First-principles data

- BeHf$_{3}$N in Cmcm: r2SCAN, intrinsic part, bands filled at 300 K spin Hall conductivity in r2SCAN with the spin along its own flow 152 ħ/e S/cm, spin Hall conductivity in r2SCAN -98 ħ/e S/cm
- strontium magnesium tantalate (Sr$_{3}$MgTa$_{2}$O$_{9}$) in P$\bar{3}$m1: evGW0 calculated band gap 5.87 eV
- YCuSeS in P3m1: HSE06 calculated least direct gap 2.85 eV, calculated band gap with spin-orbit coupling 2.25 eV, density 4.94 g/cm³, energy above competing phases -4 meV/atom
- Fe5Ga2Si in P4/mmm: r2SCAN net magnetic moment 1.46 μB per atom
- silver thioarsenate (Ag$_{3}$AsS$_{4}$) in Pmn2$_{1}$: the Bethe-Salpeter equation for an X-ray absorption spectrum (on r2SCAN's bands) (remark: at one of S's 3 sites) cross-section at the first peak of the S K edge by the Bethe-Salpeter equation 0.24 Mb
- LaCoNiAs2 in I-4m2, (105) surface: r2SCAN surface energy 0.94 J/m²
- orthorhombic lanthanum indate: Boltzmann equation in the hybrid HSE06 share of the lattice thermal conductivity that is tunnelling between modes at 300 K by the Boltzmann equation in HSE06 13.94 %, ratio of the best direction's lattice thermal conductivity to the worst's at 300 K by the Boltzmann equation in HSE06 1.03, lattice thermal conductivity in its worst direction at 300 K by the Boltzmann equation in HSE06 3.52 W/(m K), mean width of the phonons, as a share of their frequency, at 300 K by the Boltzmann equation in HSE06 3.68 %, mean lattice thermal conductivity in HSE06 at 300 K 3.57 W/(m K)
- KNdO$_{2}$ in R$\bar{3}$m: r2SCAN volume 17.8 Å³ per atom
- Au$_{3}$Ca$_{4}$Sb in I4/mmm: r2SCAN+rVV10 bulk modulus 55 GPa
- CaV2O6 in C2/m: r2SCAN+rVV10 calculated band gap 3.16 eV
- bismuth trioxide (Bi$_{2}$O$_{3}$) in P$\bar{4}$2$_{1}$c: r2SCAN bulk modulus 35 GPa [measured: bulk modulus 38 GPa (powder, synchrotron X-ray diffraction in a diamond anvil cell)]
- Ba$_{3}$O$_{2}$ in I4$_{1}$md: r2SCAN density 3.96 g/cm³, energy above competing phases 64 meV/atom, cohesive energy 4.51 eV/atom, states at Fermi level 0.19 per eV per atom
- sulvanite-type copper tantalum sulfide: r2SCAN with independent particles and HSE06's gap, at long wavelengths long-wave birefringence by independent particles 0.000, long-wave refractive index by independent particles 2.41 [measured: Cu3TaS4 (P-43m): refractive index 2.19 (film, at 852 nm, optical interference fringes)]
- Ta$_{5}$Ti$_{2}$ in C2/m: r2SCAN shear modulus 52 GPa, Young's modulus 142 GPa
- BiO$_{2}$Zr$_{2}$ in I4/mmm: r2SCAN+rVV10 volume 16.1 Å³ per atom
- SrFeSbO5 in C2/c: r2SCAN+U largest atomic moment 3.79 μB, magnetisation 0.00 T, lead of parallel spins over the best other order -18 meV per magnetic atom
- Pd6HgTe2 in I-4m2: r2SCAN+rVV10 net magnetic moment 0.00 μB per atom
- NaYMnWO6 in P21: r2SCAN+U, with HSE06's ε∞ static dielectric constant 18.3
- AgInMg$_{2}$S$_{4}$ in Cm: r2SCAN lattice thermal conductivity in its best direction at 300 K by the Boltzmann equation in r2SCAN 2.55 W/(m K)
- CdMgTe$_{4}$Zn$_{2}$ in I$\bar{4}$2m: HSE06 calculated band gap 2.18 eV
- HfMo$_{4}$Zr in F$\bar{4}$3m: r2SCAN with the coupling to phonons Sommerfeld coefficient γ in r2SCAN 8.87 mJ/(mol K²)
- CsLaNb2O7 in P4/mmm: DD-RSH-CAM with spin-orbit coupling calculated band gap 4.37 eV
- Ba$_{4}$KO$_{5}$ in Immm: r2SCAN+rVV10 bulk modulus 63 GPa
- MgSSeZn in P3m1: HSE06 calculated least direct gap 2.83 eV, calculated band gap with spin-orbit coupling 2.71 eV, energy above competing phases 78 meV/atom
- Y3IrGa3 in Cmcm, gap: HSE06, wavelength: 365, period: 100, width: 30, height: 150: Meep, on r2SCAN wire-grid extinction ratio at 365 nm 19.6 dB, wire-grid transmittance at 365 nm 65 %
- stannite Cu2CdSiTe4 in I-42m: Boltzmann equation in r2SCAN ratio of the best direction's lattice thermal conductivity to the worst's at 300 K by the Boltzmann equation in r2SCAN 1.28, lattice thermal conductivity in its worst direction at 300 K by the Boltzmann equation in r2SCAN 4.12 W/(m K), mean width of the phonons, as a share of their frequency, at 300 K by the Boltzmann equation in r2SCAN 1.51 %, mean lattice thermal conductivity in r2SCAN at 300 K 4.9 W/(m K)
- antiperovskite Fe$_{3}$NRh in Pm$\bar{3}$m, wavelength: 5000, thickness: 10: r2SCAN, for the best-conducting or the mean polarisation (remark: above a zero of ε1 at 0.59 eV that is too damped to count) energy of the lowest plasmon for the best-conducting or the mean polarisation 9.29 eV
- BaBi$_{2}$O$_{4}$ in C2/m: DD-r2SCANH with spin-orbit coupling excess of the least direct gap over the band gap by DD-r2SCANH 0.11 eV
- La$_{8}$Sn$_{5}$Te in I$\bar{4}$: r2SCAN shear modulus 26 GPa, Young's modulus 66 GPa
- MoNb$_{6}$Ru in I4/mmm, (101)-oriented surface: r2SCAN+rVV10 surface energy 3.06 J/m²
- Al$_{2}$Ge$_{4}$O$_{12}$ in P$\bar{1}$, temperature: 300, grain: 20, mass of: Al, mass: 69.7: Boltzmann equation in r2SCAN+rVV10, with Al's mass set to 69.7 mean lattice thermal conductivity at 300 K by the Boltzmann equation in r2SCAN, with one element's mass changed 14.10 W/(m K), lattice thermal conductivity in its best direction at 300 K by the Boltzmann equation in r2SCAN, with one element's mass changed 21.83 W/(m K), lattice thermal conductivity in its worst direction at 300 K by the Boltzmann equation in r2SCAN, with one element's mass changed 3.71 W/(m K), ratio of the best direction's lattice thermal conductivity to the worst's at 300 K by the Boltzmann equation in r2SCAN, with one element's mass changed 5.88, mean lattice thermal conductivity with one isotope of each element at 300 K by the Boltzmann equation in r2SCAN, with one element's mass changed 14.33 W/(m K), mean width of the phonons, as a share of their frequency, at 300 K by the Boltzmann equation in r2SCAN, with one element's mass changed 1.27 %
- In$_{6}$O$_{13}$Ti$_{2}$ in R$\bar{3}$: DD-r2SCANH with spin-orbit coupling calculated band gap 5.05 eV